Relaxed structures from a DFT study of Zr on Al's site in AlSb (F-43m)

They can include metastable forms, forms that only their symmetry keeps from distorting, and reference structures, such as a clean host or a free molecule. Many lattices were held, and may come from another functional.

A supercell with the defect (31 Al, 32 Sb and 1 Zr atoms, charge +1), relaxed in r2SCAN:
64
Lattice="0 12.3673 0 -12.3673 0 0 0 0 12.3673" pbc="T T T"
Al -3.128 3.127 0.022
Al -6.184 6.189 0.005
Al -0.002 6.172 0
Al -9.238 9.233 0.02
Sb -4.647 1.534 1.537
Sb -10.821 7.711 1.541
Sb -10.744 1.625 1.625
Sb -1.549 4.644 1.555
Sb -7.716 4.65 1.555
Sb -4.65 7.72 1.561
Sb -1.621 10.739 1.617
Sb -7.721 10.811 1.55
Al -3.13 0.014 3.127
Al -6.181 3.087 3.086
Al -0.022 3.128 3.137
Al -9.273 6.182 3.096
Al -3.098 6.18 3.1
Al -12.347 9.229 3.124
Al -6.187 9.269 3.105
Al -9.237 12.344 3.13
Sb -1.544 1.533 4.647
Sb -7.719 1.556 4.649
Sb -4.638 4.624 4.633
Sb -7.725 7.714 4.643
Sb -10.817 10.807 4.641
Sb -10.815 4.651 4.655
Sb -1.555 7.715 4.652
Sb -4.653 10.815 4.656
Al -6.189 0.003 6.185
Al -9.275 3.093 6.187
Al -3.094 3.086 6.178
Al -6.184 6.163 6.183
Al -0.003 6.183 6.187
Al -9.269 9.262 6.18
Al -3.101 9.266 6.185
Al -12.365 12.351 6.18
Sb -10.823 1.535 7.714
Sb -4.652 1.553 7.718
Sb -7.729 4.626 7.735
Sb -1.558 4.644 7.713
Sb -10.812 7.712 7.719
Sb -4.642 7.713 7.722
Sb -7.719 10.808 7.714
Sb -1.548 10.809 7.718
Al -9.239 0.015 9.235
Al -12.346 3.124 9.231
Al -0.023 9.23 9.238
Al -3.131 12.34 9.231
Al -6.183 3.09 9.282
Al -9.272 6.175 9.273
Al -3.097 6.179 9.27
Al -6.183 9.262 9.263
Sb -1.625 1.619 10.738
Sb -10.747 10.739 10.743
Sb -7.721 1.533 10.823
Sb -10.821 4.637 10.82
Sb -4.651 4.652 10.82
Sb -7.718 7.714 10.811
Sb -1.547 7.709 10.82
Sb -4.646 10.808 10.811
Al -9.233 3.126 12.346
Al -3.13 9.23 12.343
Zr -12.366 0.002 12.366
Al -6.183 12.351 12.364

A supercell with the defect (107 Al, 108 Sb and 1 Zr atoms, charge +1), relaxed in r2SCAN:
216
Lattice="0 18.5509 0 -18.5509 0 0 0 0 18.5509" pbc="T T T"
Al -12.353 0 0
Al -6.198 0 0
Zr 0 0 0
Al -9.275 3.095 0
Al -3.135 3.136 0.024
Al -6.196 6.196 0.005
Al 0 6.198 0
Al -15.456 9.276 0
Al -9.275 9.276 0
Al -3.095 9.276 0
Al -12.355 12.355 0.005
Al 0 12.353 0
Al -15.415 15.416 0.024
Al -9.275 15.456 0
Sb -10.817 1.547 1.547
Sb -4.655 1.548 1.548
Sb -7.733 4.64 1.547
Sb -1.548 4.655 1.548
Sb -17.004 7.734 1.547
Sb -10.817 7.734 1.549
Sb -4.641 7.733 1.547
Sb -13.911 10.818 1.547
Sb -7.734 10.817 1.549
Sb -1.547 10.817 1.547
Sb -17.003 13.896 1.548
Sb -10.818 13.91 1.547
Sb -13.896 17.003 1.548
Sb -7.734 17.004 1.547
Sb -16.926 1.625 1.625
Sb -13.894 4.657 1.553
Sb -4.657 13.894 1.553
Sb -1.625 16.926 1.625
Al -9.275 0 3.095
Al -3.135 0.024 3.135
Al -12.359 3.093 3.093
Al -6.194 3.1 3.1
Al -0.024 3.136 3.135
Al -15.458 6.192 3.093
Al -9.276 6.186 3.094
Al -3.1 6.194 3.1
Al -12.365 9.275 3.094
Al -6.186 9.276 3.094
Al 0 9.276 3.095
Al -15.451 12.357 3.1
Al -9.275 12.365 3.094
Al -3.093 12.359 3.093
Al -18.527 15.416 3.135
Al -12.357 15.451 3.1
Al -6.192 15.458 3.093
Al -15.415 18.527 3.135
Sb -7.733 1.547 4.641
Sb -10.821 4.639 4.64
Sb -4.64 4.64 4.64
Sb -13.912 7.73 4.64
Sb -7.73 7.73 4.639
Sb -1.547 7.733 4.641
Sb -17.004 10.818 4.641
Sb -10.821 10.821 4.639
Sb -4.64 10.82 4.64
Sb -13.911 13.911 4.64
Sb -7.731 13.911 4.64
Sb -10.818 17.004 4.641
Sb -1.548 1.548 4.655
Sb -13.894 1.553 4.657
Sb -16.998 4.657 4.657
Sb -1.553 13.894 4.657
Sb -17.003 17.003 4.655
Sb -4.657 16.998 4.657
Al -6.196 0.005 6.196
Al 0 0 6.198
Al -15.458 3.093 6.192
Al -9.276 3.095 6.186
Al -3.1 3.1 6.194
Al -12.366 6.185 6.185
Al -6.186 6.186 6.186
Al -0.005 6.196 6.196
Al -15.456 9.275 6.186
Al -9.275 9.276 6.185
Al -3.094 9.276 6.186
Al -18.546 12.355 6.196
Al -12.365 12.365 6.186
Al -6.185 12.366 6.185
Al -15.451 15.451 6.194
Al -9.275 15.456 6.186
Al -3.093 15.458 6.192
Al -12.355 18.546 6.196
Sb -17.004 1.547 7.734
Sb -10.817 1.549 7.734
Sb -4.641 1.547 7.733
Sb -13.912 4.639 7.731
Sb -7.73 4.639 7.73
Sb -1.547 4.64 7.733
Sb -17.002 7.734 7.734
Sb -10.821 7.73 7.73
Sb -4.639 7.73 7.73
Sb -13.912 10.821 7.73
Sb -7.73 10.821 7.73
Sb -1.549 10.817 7.734
Sb -17.004 13.91 7.733
Sb -10.821 13.912 7.73
Sb -4.64 13.911 7.731
Sb -13.911 17.004 7.733
Sb -7.734 17.002 7.734
Sb -1.547 17.004 7.734
Al -15.456 0 9.275
Al -9.275 0 9.275
Al -3.095 0 9.275
Al -12.365 3.095 9.275
Al -6.186 3.095 9.276
Al 0 3.095 9.275
Al -15.456 6.186 9.275
Al -9.275 6.185 9.275
Al -3.094 6.186 9.276
Al -12.366 9.276 9.275
Al -6.185 9.276 9.275
Al 0 9.276 9.275
Al -15.456 12.365 9.276
Al -9.275 12.366 9.275
Al -3.094 12.365 9.275
Al -12.365 15.456 9.276
Al -6.186 15.456 9.275
Al 0 15.456 9.275
Sb -13.911 1.547 10.818
Sb -7.734 1.549 10.817
Sb -1.547 1.547 10.818
Sb -17.004 4.64 10.818
Sb -10.821 4.639 10.821
Sb -4.64 4.639 10.821
Sb -13.912 7.73 10.821
Sb -7.73 7.73 10.821
Sb -1.549 7.734 10.817
Sb -17.002 10.817 10.817
Sb -10.821 10.821 10.821
Sb -4.639 10.821 10.821
Sb -13.912 13.911 10.821
Sb -7.73 13.912 10.821
Sb -1.547 13.91 10.818
Sb -17.004 17.004 10.818
Sb -10.817 17.002 10.817
Sb -4.641 17.004 10.818
Al -12.355 0.005 12.355
Al 0 0 12.353
Al -15.451 3.1 12.356
Al -9.275 3.095 12.365
Al -3.093 3.093 12.359
Al -18.546 6.196 12.355
Al -12.365 6.186 12.365
Al -6.185 6.185 12.366
Al -15.456 9.276 12.365
Al -9.275 9.276 12.366
Al -3.094 9.275 12.365
Al -12.366 12.366 12.366
Al -6.186 12.365 12.365
Al -0.005 12.355 12.355
Al -15.458 15.458 12.359
Al -9.276 15.456 12.365
Al -3.1 15.451 12.356
Al -6.196 18.546 12.355
Sb -17.003 1.548 13.896
Sb -10.818 1.547 13.911
Sb -4.657 1.553 13.894
Sb -13.911 4.64 13.911
Sb -7.731 4.639 13.912
Sb -1.553 4.657 13.894
Sb -17.004 7.733 13.911
Sb -10.821 7.73 13.912
Sb -4.64 7.73 13.912
Sb -13.912 10.82 13.912
Sb -7.73 10.821 13.912
Sb -1.547 10.818 13.911
Sb -16.998 13.894 13.894
Sb -10.821 13.911 13.912
Sb -4.64 13.911 13.911
Sb -13.894 16.998 13.894
Sb -7.733 17.004 13.911
Sb -1.548 17.003 13.896
Al -15.415 0.024 15.415
Al -18.527 3.136 15.415
Al -0.024 15.416 15.415
Al -3.135 18.527 15.415
Al -9.275 0 15.456
Al -12.357 3.1 15.451
Al -6.192 3.093 15.458
Al -15.451 6.194 15.451
Al -9.275 6.186 15.456
Al -3.093 6.192 15.458
Al -12.365 9.276 15.456
Al -6.186 9.275 15.456
Al 0 9.276 15.456
Al -15.458 12.359 15.458
Al -9.276 12.365 15.456
Al -3.1 12.357 15.451
Al -12.359 15.458 15.458
Al -6.194 15.451 15.451
Sb -1.625 1.625 16.926
Sb -16.926 16.926 16.926
Sb -13.896 1.548 17.003
Sb -7.734 1.547 17.004
Sb -10.818 4.64 17.004
Sb -17.003 4.655 17.003
Sb -4.657 4.657 16.998
Sb -13.911 7.733 17.004
Sb -7.734 7.734 17.002
Sb -1.547 7.734 17.004
Sb -17.004 10.817 17.004
Sb -10.817 10.817 17.002
Sb -4.641 10.818 17.004
Sb -13.894 13.894 16.998
Sb -7.733 13.91 17.004
Sb -1.548 13.896 17.003
Sb -10.817 17.004 17.004
Sb -4.655 17.003 17.003
Al -15.415 3.136 18.527
Al -12.355 6.196 18.546
Al -6.196 12.355 18.546
Al -3.135 15.416 18.527

A supercell with the defect (31 Al, 32 Sb and 1 Zr atoms, charge +1), relaxed in HSE06 with r2SCAN's correction to the forces for the k-mesh:
64
Lattice="0 12.3073 0 -12.3073 0 0 0 0 12.3073" pbc="T T T"
Zr 0 0.004 0
Al -3.114 3.115 0.021
Al 0 6.152 -0.001
Al -9.192 9.189 0.021
Al -6.155 12.305 0.002
Sb -4.625 1.539 1.538
Sb -7.68 4.628 1.544
Sb -1.536 4.62 1.541
Sb -10.769 7.682 1.538
Sb -4.623 7.68 1.542
Sb -7.682 10.761 1.54
Sb -10.686 1.616 1.616
Sb -1.617 10.691 1.616
Al -3.116 0.023 3.113
Al -6.151 3.083 3.079
Al -0.019 3.113 3.117
Al -9.227 6.154 3.079
Al -3.077 6.152 3.078
Al -12.283 9.194 3.112
Al -6.152 9.221 3.08
Al -9.189 12.282 3.115
Sb -7.678 1.545 4.625
Sb -1.538 1.535 4.624
Sb -10.76 4.626 4.629
Sb -4.615 4.617 4.614
Sb -7.689 7.685 4.616
Sb -1.543 7.681 4.624
Sb -10.767 10.766 4.624
Sb -4.626 10.758 4.625
Al -3.08 3.08 6.148
Al -9.224 9.223 6.15
Al -9.226 3.077 6.153
Al -6.154 6.148 6.154
Al 0.001 6.155 6.152
Al -3.081 9.222 6.153
Al -6.153 12.304 6.151
Al -0.001 12.302 6.154
Sb -10.771 1.536 7.682
Sb -4.627 1.544 7.675
Sb -7.689 4.607 7.691
Sb -1.548 4.627 7.676
Sb -10.76 7.68 7.681
Sb -4.621 7.689 7.69
Sb -7.683 10.761 7.679
Sb -1.541 10.762 7.683
Al -9.195 0.021 9.19
Al -12.284 3.119 9.187
Al -6.153 3.074 9.227
Al -9.222 6.151 9.222
Al -3.082 6.154 9.224
Al -6.152 9.229 9.225
Al -0.023 9.19 9.193
Al -3.114 12.285 9.188
Sb -1.615 1.618 10.686
Sb -10.693 10.69 10.694
Sb -7.685 1.532 10.768
Sb -10.767 4.626 10.764
Sb -4.629 4.625 10.759
Sb -7.679 7.681 10.759
Sb -1.541 7.681 10.768
Sb -4.624 10.771 10.766
Al -9.19 3.117 12.28
Al -6.152 6.154 12.305
Al -3.114 9.195 12.281

A supercell with the defect (31 Al, 32 Sb and 1 Zr atoms, charge +1), relaxed in PBEsol with r2SCAN's correction to the forces for the k-mesh:
64
Lattice="0 12.3379 0 -12.3379 0 0 0 0 12.3379" pbc="T T T"
Al -6.169 0 0
Zr 0 0 0
Al -3.122 3.122 0.021
Al -6.169 6.169 0
Al 0 6.169 0
Al -9.216 9.216 0.021
Sb -4.637 1.543 1.543
Sb -1.543 4.637 1.543
Sb -10.795 7.701 1.543
Sb -7.701 10.795 1.543
Sb -10.727 1.611 1.612
Sb -7.699 4.639 1.552
Sb -4.639 7.698 1.552
Sb -1.612 10.726 1.612
Al -3.122 0.021 3.121
Al -6.166 3.089 3.089
Al -0.021 3.122 3.121
Al -9.249 6.172 3.089
Al -3.089 6.166 3.089
Al -12.316 9.216 3.121
Al -6.172 9.249 3.089
Al -9.216 12.317 3.121
Sb -1.543 1.543 4.637
Sb -7.699 1.552 4.64
Sb -10.786 4.639 4.64
Sb -4.63 4.63 4.63
Sb -7.708 7.708 4.63
Sb -1.552 7.698 4.64
Sb -10.795 10.795 4.637
Sb -4.639 10.786 4.64
Al -6.169 0 6.169
Al 0 0 6.169
Al -9.249 3.089 6.172
Al -3.089 3.089 6.166
Al -6.169 6.169 6.169
Al 0 6.169 6.169
Al -9.249 9.249 6.166
Al -3.089 9.249 6.172
Sb -10.795 1.543 7.701
Sb -4.639 1.552 7.699
Sb -7.708 4.63 7.708
Sb -1.552 4.639 7.699
Sb -10.786 7.698 7.699
Sb -4.63 7.708 7.708
Sb -7.699 10.786 7.699
Sb -1.543 10.795 7.701
Al -9.216 0.021 9.216
Al -12.316 3.122 9.216
Al -6.172 3.089 9.249
Al -9.249 6.166 9.249
Al -3.089 6.172 9.249
Al -6.166 9.249 9.249
Al -0.021 9.216 9.216
Al -3.122 12.317 9.216
Sb -1.612 1.611 10.727
Sb -10.727 10.726 10.727
Sb -7.701 1.543 10.795
Sb -10.795 4.637 10.795
Sb -4.639 4.639 10.786
Sb -7.699 7.698 10.786
Sb -1.543 7.701 10.795
Sb -4.637 10.795 10.795
Al -9.216 3.122 12.316
Al -3.122 9.216 12.316
